Calculated properties

Mg2STe [P3m1, #156] ((0001)-plane biaxial strain: -2%) was studied in HSEsol, where its calculated band gap equals 2.2 eV.

Within PBE, TiNbCo6 [P4/mmm] (+2% uniaxial strain along [001]) is found to have a calculated band gap of 0.0 eV.

Within r2SCAN, Ti3VAl2C2 [P3m1] (+2% biaxial strain in the (0001) plane, other dimensions held) is found to have a mean distance to the nearest neighbour of 2.285 Å, a shortest distance from Al to its first shell of neighbours of 2.788 Å and a longest distance from Al to its first shell of neighbours of 3.068 Å.

Experiment gives ZrN (Fm-3m) a volume of 11.99 Å³/atom (diffraction). Within PW91, rock-salt ZrN [Fm-3m, #225] is found to have a volume of 12 Å³ per atom.

Within PET-OMAD-S (machine-learned potential), wurtzite MgO [P63mc, #186] is found to have a lowest optical phonon at the zone centre (negative if imaginary) of 185.4 cm⁻¹.

Within PBEsol, IrCu [Pm-3m] is found to have a mean Fermi velocity of 3.293 10⁵ m/s, a spin polarisation near the Fermi level of -2.31 %, a shear modulus (Hill average) of 60.55 GPa, a Young's modulus (Hill average) of 169.0 GPa, an energy relative to the CuPt type structure of 205.6 meV/atom and a Poisson's ratio (Hill average) of 0.396.

PdPt3GeSi3 [Pm, #6] was studied in PBEsol, where its lattice constant a equals 5.620 Å, its lattice constant b equals 3.588 Å, its lattice constant c equals 6.003 Å, its density equals 11.64 g/cm³, its mean distance to the nearest neighbour equals 2.434 Å and its β of the conventional cell equals 90.09 °.

La2SSe2 [P-6m2, #187] ((10-10)-plane biaxial strain: -1.5%) was studied in GW (G₀W₀@PBE), where its calculated smallest direct gap equals 2.467 eV.